{"formula": "O₆Si₂Zr", "sg": "C2, #5", "case": "under uniaxial strain of -2% in the [100] direction", "xc": "GLLB-SC", "remark": "doubtful", "hole eff. mass (directional harmonic avg.) [m0]": 5.136}
{"formula": "CuFeMn₄S₈", "sg": "F-43m, #216", "xc": "MACE-MPA-0 (machine-learned potential)", "softest optical mode frequency at q = 0 (negative if unstable) [1/cm]": 99.70}
{"formula": "MoSSe₃W", "sg": "P3m1, #156", "xc": "HSE06", "calculated energy gap [eV]": 1.25}
{"formula": "2H-zinc(II) selenide", "experiment": "band gap 2.8 eV (wurtzite, 300 K, direct)", "xc": "HSE03", "calculated lowest direct bandgap [eV]": 2.353}
{"formula": "O₅SnW", "sg": "I4mm, #107", "xc": "r2SCAN", "volume [Å³/atom]": 18.6}
{"formula": "ZnTe", "sg": "F-43m", "case": "+0.8% biaxial strain in the (001) plane", "experiment": "unstrained ZnTe (zinc blende, F-43m): highest zone-centre phonon 177 cm⁻¹ (single crystal, 300 K, off-resonance Raman)", "xc": "r2SCAN", "remark": "without LO-TO splitting", "top zone-centre optical mode [1/cm]": 174}
{"formula": "ordered Sn₀.₃₇₅Si₀.₆₂₅", "sg": "P-43m, #215", "case": "under uniaxial strain of +2.4% in the [111] direction", "xc": "PBEsol", "volume [Å³/atom]": 25.4}
{"formula": "Ge₃Ir₄Ni₄Si₅", "sg": "Pm, #6", "case": "sheared by +3.6% between the [100] and [001] axes", "xc": "PBEsol", "electronic DOS in a window of about ±0.4 eV centered on the Fermi energy [states/eV per atom]": 0.338, "energy relative to the unstrained structure [meV/atom]": 6.379, "shearing stress [GPa]": 4.205}
{"formula": "Cd₂HfO₆Sn", "sg": "I4mm, #107", "case": "at a pressure of 6 GPa", "xc": "PBEsol", "calculated lowest direct bandgap [eV]": 0.270}
{"formula": "ordered Mg₀.₅Zn₀.₅O", "sg": "R3m, #160", "case": "+1% (10-10) biaxial strain", "xc": "PBE", "remark": "without LO-TO splitting", "top zone-centre optical mode [1/cm]": 519}
{"formula": "Co₂Nb", "sg": "Fd-3m, #227", "experiment": "volume 12.95 Å³/atom (diffraction)", "xc": "PBEsol", "volume [Å³/atom]": 12.2}
{"formula": "ordered Ge₀.₇₅Si₀.₂₅", "sg": "P-4m2, #115", "case": "under uniaxial strain of -1% in the [001] direction", "xc": "rev-vdW-DF2", "volume [Å³/atom]": 22.9}
{"formula": "PbTe₂Zn", "sg": "P-4m2, #115", "xc": "PBE+D3(BJ)", "softest optical mode frequency at q = 0 (negative if unstable) [1/cm]": 24.96}
{"formula": "EuGe₂Zn₂", "sg": "P4/nmm, #129", "case": "sheared by +1.5% between the [110] and [001] axes", "xc": "PBE", "remark": "doubtful", "electronic DOS in a window of about ±0.2 eV centered on the Fermi energy [states/eV per atom]": 0.481, "near-EF spin polarization [%]": 54.05}
{"formula": "PtNiSi4", "sg": "R-3m", "xc": "PET-OMat-S (machine-learned potential)", "softest optical mode frequency at q = 0 (negative if unstable) [1/cm]": 54.64}
{"formula": "ordered ZnS₀.₆Se₀.₄", "sg": "Cm, #8", "xc": "LDA", "volume [Å³/atom]": 19.9}
{"formula": "KBiHf2O6", "sg": "Fm-3m", "xc": "LDA", "formation energy per atom [eV atom⁻¹]": -2.93}
{"formula": "titania", "sg": "P6₂22, #180", "case": "-2% (10-10) biaxial strain", "experiment": "unstrained TiO2 (phase not stated): refractive index 2.7; unstrained TiO2 (rutile, P42/mnm): electronic permittivity 7.37 (weighted mean over directions)", "xc": "PBE", "softest optical mode frequency at q = 0 (negative if unstable) [1/cm]": -48.89, "orientationally averaged electronic relative permittivity εr,∞": 3.656, "polarization-averaged long-wavelength refractive index": 1.912}
{"formula": "FeO₆OsSr₂", "sg": "P4/mmm, #123", "case": "P4/mmm ordering, 33% unlike pairs", "xc": "PBEsol", "near-EF spin polarization [%]": -4.42}
{"formula": "ordered Sn₀.₅Si₀.₅O₂", "sg": "P2₁, #4", "xc": "SevenNet-0 (machine-learned potential)", "remark": "without LO-TO splitting", "top zone-centre optical mode [1/cm]": 1072}
{"formula": "Ge4S2SeTe", "sg": "Pm", "case": "Pm order with 44% unlike pairs", "xc": "PET-OMat-S (machine-learned potential)", "remark": "doubtful: it includes the strain energy of another functional's geometry", "configurational energy relative to the ordered Pm structure containing 22% unlike pairs [meV/atom]": 0.841}
{"formula": "AsGeNPb", "sg": "P3m1, #156", "xc": "PBE", "electronic DOS in a window of about ±0.2 eV centered on the Fermi energy [states/eV per atom]": 0.333}
{"formula": "CuO₂Sn", "case": "sheet, +2.4% in-plane biaxial strain", "xc": "RPBE", "remark": "doubtful", "mean normal membrane stress (tension positive) [N/m]": 2.038}
{"formula": "RhCu2Al6", "sg": "C2/m", "case": "+2% uniaxial strain along [100], other dimensions held", "xc": "PET-OMat-S (machine-learned potential)", "energy relative to the unstrained structure [meV/atom]": 3.455, "longitudinal stress in uniaxial tension (+) or compression (−) [GPa]": 3.271}
{"formula": "germanium phosphide", "case": "sheet", "xc": "r²SCAN+D3(BJ)", "IP [eV]": 5.88}
{"formula": "LiNiGaCl6", "sg": "P-31c", "case": "on the lattice of LiPdGaCl6", "xc": "r2SCAN", "calculated energy gap [eV]": 1.70}
{"formula": "Hf₄Si₅W", "sg": "R-3m, #166", "case": "at a pressure of 6 GPa", "xc": "r2SCAN", "electronic DOS in a window of about ±0.2 eV centered on the Fermi energy [states/eV per atom]": 0.220}
{"formula": "YTaO4", "sg": "P21", "case": "-1% biaxial strain in the (001) plane", "experiment": "unstrained YTaO4 (C2/c): optical gap 5.0 eV (single crystal, absorption edge from Tauc plots of polarized transmittance)", "xc": "HSE06@PBE", "calculated lowest direct bandgap [eV]": 5.306}
{"formula": "CdMnV2O6", "sg": "Pc", "xc": "PBE+U", "formation energy per atom [eV atom⁻¹]": -2.15}
{"formula": "MnPd", "sg": "Pm-3m, #221", "case": "at a pressure of 10 GPa", "experiment": "MnPd (P4/mmm) at ambient pressure: ordered moment 4.4 μB (for Mn, neutron diffraction)", "xc": "MS2", "electronic DOS in a window of about ±0.2 eV centered on the Fermi energy [states/eV per atom]": 0.471, "mean Fermi speed [10⁵ m/s]": 6.906, "near-EF spin polarization [%]": -38.27, "largest atomic spin magnetic moment [μB]": 3.880}
{"formula": "ClPZr", "sg": "P3m1, #156", "case": "+1.2% (0001) biaxial strain", "xc": "PBE+D3(BJ)", "volume [Å³/atom]": 23.2}
{"formula": "Sn3SiO8", "sg": "C2/m", "case": "+1% biaxial strain in the (001) plane", "xc": "HSE06@PBE", "calculated lowest direct bandgap [eV]": 3.071}